DFT results

We ran r²SCAN on AuAg₂ [C2/m] and found that its cell parameter a is 10.84 Å, its b-axis lattice constant is 2.876 Å, its cell length c is 6.949 Å, its D_calc is 13.15 g/cm3, its mean NN distance is 2.876 Å and its conventional unit cell angle β is 105.9 degrees.
When Heusler TaCo₂Al (-2.25% (001) biaxial strain) is calculated with GGA-PBEsol, the electronic DOS in a window of about ±0.2 eV centered on the Fermi energy is 0.608 states/eV per atom, the mean Fermi speed is 2.598 10⁵ m/s, the spin polarization near EF is 9.66 %, the highest spin magnetic moment among all atomic sites is 0.873 μ_B, the energy relative to the unstrained structure is 12.27 meV per atom and the ⟨σ∥⟩ (tension positive) is -5.420 GPa. In experiments on unstrained TaCo2Al (Fm-3m), the ordered moment is 0.75 μB (for Co).
We ran PET-OMat-S (machine-learned potential) on Hf₃TaO [Pm3̄m] (uniaxially strained by +4.5% along [110]) and found that its energy relative to the unstrained structure is 18.60 meV per atom and its uniaxial stress σ (positive in tension) is 7.360 GPa.
When rock-salt cadmium sulfide [Fm3̄m] (-1% (110) biaxial strain) is calculated with HISS, the theoretical VBM–CBM gap is 1.62 eV. Measurements on unstrained CdS (hexagonal (greenockite)) find a band gap of 2.42 eV (direct).
When Sn₅Ge₄Si₃ [P3m1] is calculated with PET-OMAD-S (machine-learned potential), the E_f is 0.11 eV/atom.
We ran LDA on Bi₂O₂Se (bismuth oxyselenide) [Immm] and found that its directionally averaged hole effective mass (harmonic mean) is 0.730 m₀. Experiment gives Bi2O2Se (I4/mmm) a hole mass of 0.3 m_e (single crystal, transverse, ARPES).
When La3TaO7 [C2221] is calculated with evGW0@r2SCAN, the theoretical minimum direct band gap is 6.043 eV. In experiments on La3TaO7 (orthorhombic weberite, Cmcm), the band gap is 4.6 eV.
When Ba₂GaAl [R3m] (+3% (0001) biaxial strain) is calculated with LDA, the average volume per atom is 38.7 A^3/atom.
When gray selenium (uniaxially strained by -0.75% along [11̄00]) is calculated with r2SCAN+D3(BJ) (remark: doubtful: it relaxed to a cell whose proportions differ from the given one's by over 8%; without LO-TO splitting), the ω_max(Γ) is 234 cm-1. Experimentally, unstrained Se (trigonal, P3121) has a highest zone-centre phonon of 233 cm⁻¹ (vibrational spectroscopy).
We ran r2SCAN+D3(BJ)-ATM on CaV2O6 [C2/m] (-3% biaxial strain in the (001) plane) and found that its theoretical minimum direct band gap is 3.319 eV.
When Sc3RuRh2 [P-3m1] is calculated with PET-OMAD-S (machine-learned potential), the E_f is -0.88 eV/atom.
We ran r2SCAN+rVV10 on SnPbGe₂Te₆ [P312] (+0.5% (0001) biaxial strain) and found that its electronic DOS in a window of about ±0.2 eV centered on the Fermi energy is 0.278 states/eV per atom, its energy relative to the unstrained structure is 0.354 meV per atom and its ⟨σ∥⟩ (tension positive) is 0.361 GPa.